[SevenNet-l3i5 (machine-learned potential)] tetragonal BaPtCd₃ (#107): Voigt–Reuss–Hill shear modulus = 13.95 GPa, Hill-averaged Young's modulus = 37.85 GPa, elastic modulus C11 = 54.38 GPa, elastic modulus C12 = 28.27 GPa, elastic modulus C13 = 45.13 GPa, elastic modulus C33 = 78.18 GPa
[SevenNet-l3i5 (machine-learned potential)] hexagonal YAuSn (#186): mean atomic volume = 24 Å3/atom [experiment: volume 22.87 Å³/atom (diffraction)]
[PBEsol] rhombohedral PbLa₂SnO₆ (#146): Debye temperature derived from elastic moduli = 289.2 K
[PBEsol] orthorhombic In₃AlAs₃P (#25): mean atomic volume = 26 Å3/atom